DFT results

Crystal, Space group, System, Functional, Remark, Result, experiment
purple plague (Al₂Au), Fm3̄m, -, EAM (force field), -, average volume per atom 19.9 Å³ per atom, volume = 18.00 Å³/atom (diffraction)
LiMnF3, Pm-3m, -, HSEsol, -, calculated energy band gap 3.31 eV, -
AlGaInN₃, P3m1, +2.25% equibiaxial strain in (0001), PBEsol, -, electron effective mass 0.14 m_0, -
open-framework Si (Si24), Cmcm, -, r2SCAN+rVV10, -, compression modulus 86 GPa, "bulk modulus = 91 GPa (powder, synchrotron X-ray diffraction in a diamond anvil cell)"
YMgKN₂, P4̄m2, 3 GPa, PBEsol, -, calculated energy band gap 1.31 eV, -
CdPbSSe, P4/mmm, -, r2SCAN, -, formation energy -0.63 eV/atom, -
ordered Sn₀.₅Ge₀.₂₅Si₀.₂₅, Pmm2, under uniaxial strain of -2.25% in the [100] direction, revTPSS, -, average volume per atom 27.1 Å³ per atom, -
HfZrSi2, Pmm2, -, PBEsol, -, average volume per atom 17.7 Å³ per atom, -
CuRb₃O₂, R3̄c, "[0001], [112̄0] shear strain component = +2.25%", PBE+rVV10L, -, calculated energy band gap 1.36 eV, -
HgZnSTe, P3m1, -, PBE0, -, calculated energy band gap 1.23 eV, -
ordered GaP₀.₅Sb₀.₅, P3m1, with the lattice vectors of Al₂PSb, PET-MAD-S 1.6 (machine-learned potential), -, lowest Γ-point phonon frequency excluding acoustic modes (imaginary reported as negative) 61.41 cm-1, -
ScIn₃O₆, R3, with the lattice vectors of In₃AlO₆, RPBE, doubtful, hole conductivity effective mass (directional harmonic mean) 1.964 m_0, -
SnNb₃Zr₃Sb, R3, -, PET-OMat-S (machine-learned potential), -, compression modulus 112 GPa, -
ordered KCl₀.₇₅Br₀.₂₅, R3̄m, +2% equibiaxial strain in (0001), RPBE+D3, -, electron effective mass 0.44 m_0, -
TiSi₇C₈, P3m1, -4.5% equibiaxial strain in (0001), PET-OMat-S (machine-learned potential), -, energy difference ΔE with respect to the unstrained lattice 78.69 meV per atom; average in-plane stress (tensile positive) -28.13 GPa, -
CuSr₂O₂I₂, I4/mmm, under uniaxial strain of -2.4% in the [110] direction, LDA, -, energy difference ΔE with respect to the unstrained lattice 5.027 meV per atom, -
Al₂ScLaO₆, P3̄m1, -, PBE, -, average volume per atom 12.1 Å³ per atom, -
AlSc₂YN₄, I4̄m2, +1.5% equibiaxial strain in (001), PBEsol, doubtful: the gap is so narrow that the bands may be inverted, electron effective mass 0.23 m_0, -
ordered AlP₀.₂₅As₀.₇₅, P4̄3m, under uniaxial strain of +2% in the [001] direction, PBEsol, doubtful, ε_s 11.4, -
ordered Sr₀.₇₅Ca₀.₂₅Si₂, R32, -, PBE, -, calculated energy band gap 0.00 eV, -
Al₄AsN₃, P4̄3m, -, PBE, -, average volume per atom 13.3 Å³ per atom, -
HfSiO₄, R3̄m, -, PBE0@PBE, -, calculated energy band gap 6.22 eV, HfSiO4 (amorphous): band gap = 6.0 eV
Ru₂LaNaO₆, Amm2, +1% equibiaxial strain in (001), PBEsol, -, calculated energy band gap 0.00 eV, -
Bi₂SeTe₂, -, sheet, PBE, doubtful, electron affinity χ 4.91 eV, -